DFT results

Within rVV10, Li4Fe4As3Bi in P4mm, #99 (antiferromagnetic order between adjacent (100) planes) is found to have a magnetization M of 0.00 μB per atom.
MgGa5P4 in R3m was studied in DFT (LDA), where its density ρ equals 3.949 g/cm³, its average nearest-neighbour interatomic distance equals 2.349 Å, its length of lattice vector a equals 3.759 Å, its cell parameter along the c axis equals 51.21 Å and its mean distance d_avg of the 4 nearest atoms from the Mg site equals 2.778 Å.
TiC (titanium carbide) in P63mc, #186 was studied in DFT-PBE, where its volume equals 11.9 Å3/atom. As measured, TiC (Fm-3m) has a volume of 10.13 Å³/atom (diffraction).
ZrTi2O6 in C222, #21 was studied in SevenNet-0 (machine-learned potential), where its volume equals 22.1 Å3/atom.
L11 NiCu (-2.4% [1-100] uniaxial strain, lateral dimensions fixed) was studied in DFT (LDA) (remark: doubtful), where its uniaxial stress (tension positive) equals -10.30 GPa.
Within DFT-PBEsol, L10 CoPd ((001) in-plane biaxial strain of +1%) is found to have a computed bandgap energy of 0.00 eV. Experiment gives unstrained Pd0.5Co0.5 (alloy) a band gap of 0 eV (metallic, no gap).
Within HSE06@PBE, ordered CdSe0.5Te0.5 in P3m1, #156 (under 4 GPa pressure) is found to have a computed minimum direct band gap of 1.105 eV.
WTeO6 in R-3, #148 was studied in DFT-PBE, where its formation energy from the elements equals -1.46 eV per atom.
6H-SiC in P63mc was studied in DFT (LDA) (remark: doubtful: it includes the strain energy of another functional's geometry), where its relative energy E_rel (reference: P-6m2 structure) equals -571.3 meV/atom.
Within SevenNet-l3i5 (machine-learned potential), HAlO2 in Pa-3, #205 (+2.4% strain applied along the [001] axis) is found to have a volume of 7.0 Å3/atom. Experimentally, unstrained HAlO2 (Pnma) has a volume of 7.37 Å³/atom (diffraction).
ordered AlAs0.5Sb0.5 in R3m, #160 was studied in rSCAN, where its directionally averaged hole effective mass (harmonic mean) equals 0.212 mₑ.
Ta2MoSe8 in Cmmm, #65 was studied in DFT-PBE, where its density ρ equals 5.500 g/cm³, its average nearest-neighbour interatomic distance equals 2.467 Å, its length of lattice vector a equals 4.979 Å, its lattice parameter b equals 26.50 Å, its cell parameter along the c axis equals 4.988 Å and its Se-site bond distance averaged over the first neighbor shell equals 2.532 Å.